First-principles data

Formula & Symmetry & System & Functional & Remark & Result & expt. \\
\hline
rhombohedral Fe$_{3}$AlO$_{6}$ & R3 & - & SevenNet-0 (machine-learned potential) & without LO-TO splitting & highest phonon wavenumber at q = 0 (without LO–TO splitting) 603 1/cm & - \\
monoclinic NaSi & C2/c & - & vdW-DF-cx & - & atomic volume 23.6 Å³ per atom & volume 24.23 Å³/atom (293 K, diffraction) \\
hexagonal Pb$_{2}$Mo & P6$_{2}$22 & - & r2SCAN meta-GGA & - & atomic volume 22.1 Å³ per atom & - \\
rhombohedral ScLaB$_{2}$O$_{6}$ & R$\bar{3}$ & ε = +1.5% along [11$\bar{2}$0], all other strain components zero & SCAN & - & energy relative to the unstrained structure 1.932 meV per atom; uniaxial stress σ (positive in tension) 4.081 GPa & - \\
orthorhombic RuOS & Pmn2$_{1}$ & (001) biaxial strain, ε = +1.6% & DFT (PBEsol) & - & energy relative to the unstrained structure 7.049 meV per atom; half-trace of the in-plane stress tensor (compression negative) 5.978 GPa & - \\
monoclinic AlGa$_{3}$As$_{4}$ & Cc & - & DFT (PBEsol) & - & density 4.835 g/cm³; average nearest-neighbor distance ⟨d$_{NN}$⟩ 2.459 angstrom; cell parameter a 8.020 angstrom; b-axis lattice constant 13.89 angstrom; unit-cell parameter c 7.728 angstrom; angle between the a and c axes of the conventional cell 121.3 degrees & - \\
monoclinic Nb$_{4}$AsP$_{3}$ & C2 & uniaxial strain ε = -2.4% along [010] & DFT (PBE) & - & maximum distance from P to its first-shell neighbors 2.579 angstrom; mean ε$_{trans}$ 0.621 % & - \\
MnFePt6 & P4/mmm & +3% biaxial strain in the (001) plane, other dimensions held & DFT (PBE) & - & net spin moment 1.12 μB per atom & - \\
MoReSe4 & P-6m2 & - & PBE+D3(BJ) & - & density of states within about 0.2 eV of the Fermi energy 0.549 states/eV per atom & - \\
tetragonal Rb$_{5}$Cl$_{4}$I & P4/mmm & external pressure of 1 GPa & DFT (PBE) & - & lowest zone-centre optic mode frequency (negative when imaginary) -40.09 1/cm & - \\
hexagonal Sn$_{3}$Si & P$\bar{6}$m2 & - & DFT (PBEsol) & - & density 5.218 g/cm³; average nearest-neighbor distance ⟨d$_{NN}$⟩ 2.640 angstrom; cell parameter a 4.399 angstrom; unit-cell parameter c 14.60 angstrom; average distance from the Sn site to its 4 nearest neighbors 2.749 angstrom & - \\
cubic MnTiSr$_{2}$O$_{6}$ & Fm$\bar{3}$m & - & PBE+U & - & cell parameter a 7.786 angstrom & - \\